Computed values

As measured, Na2CuF4 (P21/c) has a volume of 12.26 Å³/atom (diffraction). According to r2SCAN+U, Na2CuF4 (P2_1/c, monoclinic) has a mean atomic volume of 12 Å3/atom.
At the DFT (r2SCAN) level, LaPd4Cu2Al (R-3m, rhombohedral) shows a NN Pd–Al separation of 2.45 Å, a NN Pd–Cu separation of 2.55 Å and a NN La–Pd separation of 3.02 Å.
At the DFT (r2SCAN) level, KCuO (I4/mmm, tetragonal) shows a C11 of 63.2 GPa, a C12 of 29.5 GPa, a C13 of 17.3 GPa, a C33 of 65.3 GPa, a C44 of 9.0 GPa and a C66 of 23.6 GPa.
At the DFT (r2SCAN) level, AlPO4 (C2) shows a mean atoms-in-molecules (AIM) charge on Al of 2.61 e, a mean atoms-in-molecules (AIM) charge on P of 3.95 e and a mean atoms-in-molecules (AIM) charge on O of -1.64 e.
At the DFT (r2SCAN) level, MnAs4 (C2/m, monoclinic) shows a (ρλ)_max (worst transport axis) of 39.7 ×10⁻¹⁶ Ω m².
At the r2SCAN+rVV10 level, SrSn4Se5 (Immm, orthorhombic) shows an electric field gradient (EFG) Vzz at strontium nuclei of -2.28 ×10²¹ V/m², an asymmetry parameter of the electric field gradient at Sr of 0.40, an absolute value of eQV_zz/h at the strontium nucleus of 16.8 MHz and a highest zero-field quadrupole resonance frequency of the Sr nuclei of 2.76 MHz.
At the DFT (r2SCAN) level, MgZnGa4 (Pmmm) shows a NN Zn–Ga separation of 2.71 Å, a Ga–Ga nearest-neighbor distance of 2.73 Å and a NN Mg–Ga separation of 2.94 Å.
In experiments on Ga2S3 (β, monoclinic, Cc), the size of the birefringence is 0.0239 (single crystal). In experiments on Ga2S3 (γ, F-43m), the electronic permittivity is 5.8 (298 K, infrared reflectivity). According to r2SCAN shifted to the HSE06 gap, gallium(III) sulfide (P2_1/c, monoclinic) has a static refractive index n(0) of 2.26, an electronic contribution to the dielectric constant of 5.11, a n(589 nm) of 2.36, a birefringence in the long-wavelength limit of 0.107, a birefringence value (Δn) at λ = 589 nm of 0.123 and a νd of 18.
According to DFT (r2SCAN), double perovskite Ca2ScNbO6 has an electron m* (∥ b) of 1.0 m₀, an effective mass of electrons at an angle of 20° to the normal of the ab plane of 1.1 m₀ and an electron mass 15° off the [10−1] direction of 1.2 m₀.
According to DFT (r2SCAN), ordered Ta2W0.5Mo0.5 (P4/mmm, tetragonal) has a lightness in the CIE L*a*b* color space of 77, a colour parameter a* of 1, a CIELAB b* of 1 and a C* (CIELAB color) of 2.
At the r2SCAN+rVV10 level, Ce2TeSe3 (Pma2) shows a Ce 5d PDOS at EF (states/eV/Ce atom) of 0.052, a Ce 4f PDOS at EF (states/eV/Ce atom) of 0.043, a Te 5s PDOS at EF (states/eV/Te atom) of 0.009, a Te 5p PDOS at EF (states/eV/Te atom) of 0.11 and a Se 4p PDOS at EF (states/eV/Se atom) of 0.041.
At the hybrid DFT (HSE06) level, LiAg2MnCl6 (P1) shows a largest magnitude of the magnetisation integrated over one Mn-centred atomic sphere of 4.43 Bohr magnetons, a largest magnitude of the magnetisation integrated over one Ag-centred atomic sphere of 0.39 Bohr magnetons and a largest magnitude of the magnetisation integrated over one Cl-centred atomic sphere of 0.13 Bohr magnetons.
According to r2SCAN shifted to the HSE06 gap, Na2In2B2P4O16(OH)2 (P2_1/c, monoclinic) has an index of refraction along b at a wavelength of 589 nm of 1.61, a refractive index at 589 nm normal to the ab plane of 1.62 and a refractive index na at 589 nm of 1.62.
According to DFT (r2SCAN), Tm4Ni13C4 (Cmmm, orthorhombic) (remark: metallic, and in good metals electrons carry most of the heat) has a B/G ratio of 2.40, a longitudinal sound velocity of 5.40 km/s, a speed of sound (transverse waves) of 2.79 km/s, a Debye-averaged speed of sound of 3.13 km/s, a Debye temperature θD of 402 K and a minimum lattice thermal conductivity κ_min of 1.1 W/mK.
At the r2SCAN+rVV10 level, Ni3RhSe8 (P-3m1, trigonal) shows a mean atomic volume of 18 Å3/atom.
According to DFT (r2SCAN), Rb2GdF6 (P-62m) has a mean Bader basin volume V_Bader of Rb of 24.0 Å³, a mean Bader basin volume V_Bader of Gd of 13.5 Å³ and a mean Bader basin volume V_Bader of F of 14.9 Å³.